Calculated properties

PbSnO3 [C2/m]
functional: hybrid DFT (HSE06)
calculated Eg: 3.1 eV
expt.: PbSnO3 (Fd-3m): band gap 2.8 eV (powder, UV-vis diffuse reflectance)

Mn1 Ni1 Pt6 [P4/mmm]
functional: PBEsol+SOC
calculated Eg: 0.0 eV

Cd2BO3F [R-3c]
functional: rMGGAC
calculated Eg: 2.9 eV

Hf4SnS8Te2 [P3m1]
functional: hybrid DFT (HSE06)
calculated Eg: 0.0 eV

Al5 W1 [R32], biaxially strained by +2% in the (10-10) plane, cell otherwise fixed
functional: LDA+SOC
calculated Eg: 0.0 eV

ThCr2Si2-type BaCu2S2, strained +5.4% in shear between [001] and [100]
functional: PBE0
calculated Eg: 1.6 eV
expt.: unstrained BaCu2S2 (phase not stated): band gap 2.3 eV

Cu1 Pt7 [Fm-3m], at 10 GPa
functional: HSE12
calculated Eg: 0.0 eV

O2 Sc1 [C2/m], -2.4% (001) biaxial strain
functional: hybrid DFT (HSE06)
calculated Eg: 5.1 eV

Ca1 Ir1 Rh3 Sr1 [R3m]
functional: PBEsol+DMFT
calculated Eg: 0.0 eV

Ag1 Mg1 Pt3 Si1 [R3m]
functional: hybrid DFT (HSE06)
calculated Eg: 0.0 eV

C7H7NO2S4 [P21/c], at 1 GPa
functional: r2SCAN+D4
calculated Eg: 1.5 eV

Ga3 Li1 [Pm-3m]
functional: HISS
calculated Eg: 0.0 eV